DFT results

formula  space group  theory  result  measured
Pb₃Cd₄Te₅F₄  P-4m2  r²SCAN+rVV10  ρ_calc 6.88 g/cm^3; energy relative to the most stable decomposition products 51 meV atom⁻¹; cohesive energy (E_coh) 3.14 eV/atom  -
CsK₂YNb₂O₈  P3m1  r²SCAN  ρ_calc 3.87 g/cm^3; energy relative to the most stable decomposition products 50 meV atom⁻¹; cohesive energy (E_coh) 5.82 eV/atom  -
Sc₄Cu₂O  I4/mmm  r²SCAN  ρ_calc 4.45 g/cm^3; energy relative to the most stable decomposition products 140 meV atom⁻¹; cohesive energy (E_coh) 4.81 eV/atom; total DOS at the Fermi energy 1.00 per eV per atom  -
Mn₄Fe₁₀AlB₄  P-4m2  r²SCAN  ρ_calc 7.11 g/cm^3; energy relative to the most stable decomposition products 37 meV atom⁻¹; cohesive energy (E_coh) 4.83 eV/atom; total DOS at the Fermi energy 0.48 per eV per atom  -
B₄C (tetraboron carbide)  P-1  r²SCAN+rVV10  ρ_calc 2.55 g/cm^3; energy relative to the most stable decomposition products -43 meV atom⁻¹; cohesive energy (E_coh) 6.69 eV/atom  B4C (R-3m): density 2.5 g/cm³ (fibre), cohesive energy 3020 kJ/mol
Ni₅ZnSi₂  Cmmm  r²SCAN  ρ_calc 7.97 g/cm^3; energy relative to the most stable decomposition products 73 meV atom⁻¹; cohesive energy (E_coh) 4.65 eV/atom; total DOS at the Fermi energy 0.55 per eV per atom  -
CaIr₂Be₃  P6/mmm  GGA-PBEsol  ρ_calc 9.17 g/cm^3; energy relative to the most stable decomposition products 139 meV atom⁻¹; total DOS at the Fermi energy 0.56 per eV per atom  -
HfTa3Ni3Al5  Cm  r²SCAN  ρ_calc 9.84 g/cm^3; energy relative to the most stable decomposition products 30 meV atom⁻¹; cohesive energy (E_coh) 5.71 eV/atom; total DOS at the Fermi energy 0.62 per eV per atom  -
rhombohedral barium metatitanate  R3m  r²SCAN  ρ_calc 5.94 g/cm^3; energy relative to the most stable decomposition products -41 meV atom⁻¹; cohesive energy (E_coh) 6.46 eV/atom  BaTiO3 (tetragonal, P4mm): density 6.02 g/cm³ (calculated from crystal structure)
Ta₂WZn  Fm-3m  r²SCAN  ρ_calc 15.35 g/cm^3; energy relative to the most stable decomposition products 182 meV atom⁻¹; cohesive energy (E_coh) 6.28 eV/atom; total DOS at the Fermi energy 0.19 per eV per atom  -
LaPtBeO  P4/nmm  GGA-PBEsol  ρ_calc 8.92 g/cm^3; energy relative to the most stable decomposition products 121 meV atom⁻¹; total DOS at the Fermi energy 0.24 per eV per atom  -
ScAl₇O₁₂  R-3  r²SCAN  ρ_calc 3.98 g/cm^3; energy relative to the most stable decomposition products 36 meV atom⁻¹; cohesive energy (E_coh) 6.50 eV/atom  -
LuBO3  P63/m  r²SCAN  ρ_calc 7.63 g/cm^3; energy relative to the most stable decomposition products 182 meV atom⁻¹; cohesive energy (E_coh) 6.96 eV/atom  LuBO3 (phase not stated): density 6.9 g/cm³
WC-type niobium(III) nitride  P-6m2  r²SCAN  ρ_calc 8.17 g/cm^3; energy relative to the most stable decomposition products 6 meV atom⁻¹; cohesive energy (E_coh) 6.94 eV/atom; total DOS at the Fermi energy 0.08 per eV per atom  NbN (B1 (NaCl), Fm-3m): density 8.43 g/cm³; NbN (NaCl type, Fm-3m): cohesive energy 7.405 eV per atom
rubidium-intercalated graphite (RbC₈)  -  r²SCAN  ρ_calc 2.51 g/cm^3; energy relative to the most stable decomposition products -23 meV atom⁻¹; cohesive energy (E_coh) 6.91 eV/atom; total DOS at the Fermi energy 0.20 per eV per atom  -
Hf4C3N  R-3m  r²SCAN  ρ_calc 12.89 g/cm^3; energy relative to the most stable decomposition products 8 meV atom⁻¹; cohesive energy (E_coh) 7.98 eV/atom; total DOS at the Fermi energy 0.14 per eV per atom  -
Tl₇CaCd₁₂Te₈F₁₇  Imm2  r²SCAN+rVV10  ρ_calc 6.69 g/cm^3; cohesive energy (E_coh) 3.24 eV/atom  -
ScTi₃V₄Mo₄B₈C₄  Amm2  GGA-PBEsol  ρ_calc 6.31 g/cm^3; energy relative to the most stable decomposition products 28 meV atom⁻¹; total DOS at the Fermi energy 0.49 per eV per atom  -
Ta₈Ni₇B₆  P-6  r²SCAN  ρ_calc 12.51 g/cm^3; energy relative to the most stable decomposition products 360 meV atom⁻¹; cohesive energy (E_coh) 6.64 eV/atom; total DOS at the Fermi energy 0.79 per eV per atom  -
Ru2ZnAl  Fm-3m  r²SCAN  ρ_calc 9.14 g/cm^3; energy relative to the most stable decomposition products 137 meV atom⁻¹; cohesive energy (E_coh) 4.69 eV/atom; total DOS at the Fermi energy 0.83 per eV per atom  -
monoclinic InVO4  C2/m  r²SCAN  ρ_calc 4.60 g/cm^3; energy relative to the most stable decomposition products 24 meV atom⁻¹; cohesive energy (E_coh) 5.33 eV/atom  InVO4 (phase not stated): density 4.61 g/cm³ (crystalline phase)
Na₂HfMn₂As₂O₂  I4/mmm  r²SCAN  ρ_calc 5.85 g/cm^3; cohesive energy (E_coh) 4.60 eV/atom  -
Ta₃V₂Cr₄  Imma  GGA-PBEsol  ρ_calc 11.38 g/cm^3; energy relative to the most stable decomposition products -2 meV atom⁻¹; total DOS at the Fermi energy 0.57 per eV per atom  -
TaWCo₆  P-6m2  GGA-PBEsol  ρ_calc 13.16 g/cm^3; energy relative to the most stable decomposition products 0 meV atom⁻¹; total DOS at the Fermi energy 0.96 per eV per atom  -
Hf₂RuZn  Fm-3m  r²SCAN  ρ_calc 12.46 g/cm^3; energy relative to the most stable decomposition products 125 meV atom⁻¹; cohesive energy (E_coh) 5.55 eV/atom; total DOS at the Fermi energy 0.47 per eV per atom  -
MgS  F-43m  r²SCAN  ρ_calc 2.06 g/cm^3; cohesive energy (E_coh) 3.98 eV/atom  MgS (Fm-3m): density 2.68 g/cm³ (pycnometry), cohesive energy 4.04 eV per atom (with the zero-point energy taken out)
Mn₂CoH₆  Fm-3m  r²SCAN  ρ_calc 4.72 g/cm^3; energy relative to the most stable decomposition products 16 meV atom⁻¹; cohesive energy (E_coh) 2.87 eV/atom; total DOS at the Fermi energy 0.11 per eV per atom  -
Zr₂BeB₃  P6/mmm  r²SCAN  ρ_calc 5.65 g/cm^3; energy relative to the most stable decomposition products 2 meV atom⁻¹; cohesive energy (E_coh) 6.49 eV/atom; total DOS at the Fermi energy 0.22 per eV per atom  -
Ni₈Ga₄N  P4/mmm  r²SCAN  ρ_calc 8.74 g/cm^3; energy relative to the most stable decomposition products 100 meV atom⁻¹; cohesive energy (E_coh) 4.35 eV/atom; total DOS at the Fermi energy 0.60 per eV per atom  -
Ti₄GaC₃ MAX phase  -  r²SCAN  ρ_calc 5.18 g/cm^3; energy relative to the most stable decomposition products -3 meV atom⁻¹; cohesive energy (E_coh) 6.49 eV/atom; total DOS at the Fermi energy 0.22 per eV per atom  -
Co3Si5P  P-3m1  r²SCAN  ρ_calc 5.14 g/cm^3; energy relative to the most stable decomposition products 43 meV atom⁻¹; cohesive energy (E_coh) 4.93 eV/atom; total DOS at the Fermi energy 0.25 per eV per atom  -
SrLa₅Ga₅SiO₁₈  P3  r²SCAN  ρ_calc 6.98 g/cm^3; energy relative to the most stable decomposition products 50 meV atom⁻¹; cohesive energy (E_coh) 6.03 eV/atom  -